Simulation summary

Q: What does r2SCAN+rVV10 give for SrIr2As2 (I4/mmm)?
A: The bulk modulus is 103 GPa.

Task: estimate the DFT-HSE06 result for NdTa3O9 (Pmc2_1) (remark: 4f levels left out).
Answer: calculated VBM–CBM gap 4.1 eV

Q: What does the study of adsorption in HSE06+D4 (starting from r2SCAN's structures) give for the (0001) surface of LiBiO3 (R-3) (slab: large)?
A: The E_ads of OH (HSE06+D4) is 2.47 eV.

Q: What does HSE06+D3 give for Pb2TeI2 (R-3m)?
A: The ΔH_f is -0.6 eV/atom.

Q: What does DFT-r2SCAN give for triclinic CaSi2O5?
A: The ΔH_f is -3.1 eV/atom.
In the lab, it shows a formation enthalpy of -2483 kJ/mol (by high-temperature oxide melt calorimetry).

Q: What does DFT-r2SCAN give for Na3Lu4YAg2O10 (R-3m)?
A: The mass density is 7.17 g/cm³.

Task: estimate the DFT-r2SCAN result for Ba3Zr2O6 (I4/mmm).
Answer: atomic volume 18 Å³/atom

Q: What does r2SCAN+rVV10 give for Ni2SbTe2 (P6_3/mmc)?
A: The E_exf is 27.4 meV/Å^2 and the non-dispersion part of the exfoliation energy is 7.9 meV/Å^2.

Q: What does DFT-r2SCAN give for K2ZnZrSe3S (Pm)?
A: The atomic volume is 26 Å³/atom.

Q: What does DFT-r2SCAN give for the (11-21) surface of Hf2ZrOs4Ir2Al2Si (P-3m1)?
A: The specific surface energy is 2.7 J m⁻².

Task: estimate the the study of a defect in DD-RSH-CAM (on r2SCAN's structures) result for a hydrogen interstitial in Na2Sr2CaSnO6 (Fddd).
Answer: E_C − E_D of interstitial hydrogen (DD-RSH-CAM) 1.08 eV, defect acceptor level above the VBM (DD-RSH-CAM) 4.88 eV and deepest defect level from the nearest band edge (DD-RSH-CAM) 1.08 eV

Q: What does r2SCAN+rVV10 give for W7Sb4S14 (P-3)?
A: The ΔH_f is -0.7 eV/atom.

Q: What does DFT-r2SCAN give for Sr5GaO2 (Cmmm)?
A: The total magnetic moment per atom is 0.0 μ_B/atom.

Q: What does r2SCANh give for CdSiAs2 (Pna2_1)?
A: The total magnetic moment per atom is 0.0 μ_B/atom.

Task: estimate the DFT-PBEsol result for TiNbPt3 (I4mm).
Answer: atomic volume 15 Å³/atom

Q: What does DFT-r2SCAN give for CuPaO3 (C2/m)?
A: The mass density is 6.52 g/cm³, the decomposition energy ΔE_d (compound minus competing phases) is 131 meV atom⁻¹ and the cohesive energy of the solid is 6.48 eV/atom.

Task: estimate the r2SCAN+U result for K2NaMoO5 (Pbcm).
Answer: mass density 2.97 g/cm³ and decomposition energy ΔE_d (compound minus competing phases) 133 meV atom⁻¹

Task: estimate the r2SCAN+U result for MnAs2O4 (P2_1/c).
Answer: atomic volume 16 Å³/atom

Task: estimate the DFT-r2SCAN result for K2Pd3HfSe6 (R-3m).
Answer: bulk modulus 26 GPa

Task: estimate the DFT-r2SCAN result for Co8Al (I4/mmm).
Answer: maximum atomic magnetic moment μ_max 1.84 μB, spontaneous magnetization 1.61 T, absolute value of the spin polarization at E_F 50 % and energy change from FM to the most stable non-FM ordering 191 meV per magnetic atom

Q: What does DFT-r2SCAN give for CsIrPtSi2 (I-4m2)?
A: The bulk modulus is 51 GPa.

Q: What does DFT-r2SCAN give for NaTcO4 (Cmcm)?
A: The weighted surface energy γ̄ (Wulff shape) is 0.21 J m⁻², the percentage area of the main crystallographic form in the equilibrium habit is 57 %, the particle flatness (Wulff model) is 1.5, the elongation of the Wulff shape is 1.12, the sphericity of the Wulff shape is 0.89 and the E_f of a 5 nm nanoparticle is -1.738 eV/atom.

Q: What does DFT-HSE06 give for TlSmMo2O8 (Pbcn) (remark: 4f levels left out)?
A: The calculated VBM–CBM gap is 4.1 eV.

Q: What does r2SCAN, against HSE06's band edges give for an indium atom occupying a tin lattice site in BaSnS2 (P2_1/c)?
A: The donor energy level below the bottom of the conduction band is 1.70 eV, the acceptor ionization energy is 0.92 eV, the energy separation between the deepest defect level and the nearest band edge is 0.92 eV, the acceptor-related emission peak energy is 0.75 eV and the classical capture barrier is 0.22 eV.

Task: estimate the DFT-r2SCAN result for Y2Pd (I4/mmm) (spin polarization neglected).
Answer: mass density 6.05 g/cm³, cohesive energy of the solid 4.66 eV/atom and density of states at the Fermi level 0.816 per eV per atom

Task: estimate the DFT-r2SCAN result for Sc3O4F (Cmc2_1).
Answer: ΔH_f -3.9 eV/atom

Q: What does r2SCAN+rVV10 give for BaLa3Sb2Te2 (P4/mmm)?
A: The bulk modulus is 51 GPa.

Q: What does DFT-PBEsol give for MgMo3N4 (P6_3mc)?
A: The bulk modulus is 292 GPa.

Q: What does DFT-r2SCAN give for CdGaAlGeP4 (I-4)?
A: The bulk modulus is 81 GPa.

Q: What does DFT-r2SCAN give for Ni9Zn11 (P4/m)?
A: The atomic volume is 12 Å³/atom.

Task: estimate the DFT-r2SCAN result for the (010) surface of Pb3Pt2Sn5O20 (Cmmm).
Answer: specific surface energy 1.2 J m⁻²

Q: What does DFT-r2SCAN give for AlN (Pbca)?
A: The weighted surface energy γ̄ (Wulff shape) is 2.09 J m⁻², the percentage area of the main crystallographic form in the equilibrium habit is 40 %, the particle flatness (Wulff model) is 1.13, the elongation of the Wulff shape is 1.27, the sphericity of the Wulff shape is 0.86 and the E_f of a 5 nm nanoparticle is -1.394 eV/atom.